Calculated properties

Ge3NiY (Cmmm); RPBE; lattice parameter a 4.155 Å; b lattice parameter 21.856 Å; unit-cell parameter c 4.137 Å [measured: a = 4.06, b = 21.529, c = 4.063 Å (SmNiGe3-type orthorhombic, powder XRD, on the paper's own axes)]
Mg3N4SiSr (I41/a); vdW-DF2; lattice parameter a 11.757 Å; unit-cell parameter c 13.694 Å [measured: a = 11.495, c = 13.512 Å (293 K, diffraction)]
Ge3V5 (I4/mcm); vdW-DF3-opt2; lattice parameter a 9.515 Å; unit-cell parameter c 4.805 Å [measured: a = 9.55, c = 4.83 Å (W5Si3 type)]
C54 Si2Ti (Fddd); BLYP; lattice parameter a 4.905 Å; b lattice parameter 8.490 Å; unit-cell parameter c 8.631 Å [measured: a = 4.8, b = 8.27, c = 8.55 Å (quoted from Rosenkranz and Frommeyer, on the paper's own axes)]
LuN (Fm-3m); optB86b-vdW; lattice parameter a 4.733 Å [measured: a = 4.76 Å]
PrLuSe3 (Cmcm); r²SCAN+rVV10; lattice parameter a 4.020 Å; b lattice parameter 13.026 Å; unit-cell parameter c 9.926 Å [measured: a = 4.005, b = 12.996, c = 9.865 Å (193 K, diffraction, on the paper's own axes)]
InNd4S9Sb (P43212); RPBE; lattice parameter a 10.412 Å; unit-cell parameter c 28.375 Å [measured: a = 10.072, c = 27.829 Å (293 K, diffraction)]
Ni3Si (Pm-3m); vdW-DF2; lattice parameter a 3.592 Å [measured: a = 3.504 Å (Cu3Au type)]